First-principles data

Crystal, Symmetry, Functional, Remark, Result, observed
ordered Sr₂Se₀.₅S₂.₅, "Cm, no. 8", r²SCAN, -, static εr 18, -
MgYScIn, "F4̄3m, no. 216", SG4, -, average DOS within approximately ±0.2 eV of the Fermi level 0.773 states/eV per atom; Fermi-surface average of vF 2.649 10⁵ m/s; VRH shear modulus G 32.32 GPa; Young's modulus (Voigt–Reuss–Hill average) 82.26 GPa; single-crystal elastic constant C11 75.44 GPa; single-crystal elastic constant C12 52.70 GPa, -
Zn₃S₂Se, "I4̄m2, no. 119", mBJ, -, "computed direct gap Eg,dir 3.289 eV", -
CoZnSb, F-43m, MACE-MPA-0 (machine-learned potential), -, lowest zone-center optical phonon frequency (negative if imaginary) 138.9 cm-1, -
K4SiGeAs4, I222, AM05, -, "computed direct gap Eg,dir 1.106 eV", -
NaPtPS₂O₂, "Ima2, no. 46", r²SCAN, -, cell volume per atom 22 Å³ per atom, -
YNi, "Pm3̄m, no. 221", PBEsol, -, cell volume per atom 18 Å³ per atom, YNi (Pnma): volume = 20.34 Å³/atom (diffraction)
Ni₇PdSi₄, "I4̄2m, no. 121", mBEEF, -, average DOS within approximately ±0.4 eV of the Fermi level 0.440 states/eV per atom, -
HfGe₂, "Fddd, no. 70", PBEsol, -, electron-phonon mass enhancement parameter λ 0.392; conduction-electron mean free path at room temperature 10.15 nm, -
Mg₃BN₃, "P6₃/mmc, no. 194", SCAN0, -, "computed direct gap Eg,dir 3.402 eV", -
K₂ZrTeO₆, "Fm3̄m, no. 225", PBEsol, -, E_f -2.2 eV atom⁻¹, -
AgIO₃, "R3m, no. 160", SevenNet-0+D3(BJ) (machine-learned potential), without LO-TO splitting, top zone-centre optical mode 707 cm-1, -
chalcopyrite CdGeAs₂, -, r²SCAN, without LO-TO splitting, top zone-centre optical mode 262 cm-1, "highest zone-centre phonon = 274 cm⁻¹ (at room temperature, by Raman scattering, on a slice of an ingot)"
In₃AlAs₂Sb₂, "P3m1, no. 156", PET-OMAD-S (machine-learned potential), without LO-TO splitting, top zone-centre optical mode 333 cm-1, -
TaRu2In, Fm-3m, HSE06, doubtful, computed bandgap 0.4 eV, -
La₂NiGaC, "P4/mmm, no. 123", r2SCAN+rVV10, -, E_f -0.4 eV atom⁻¹, -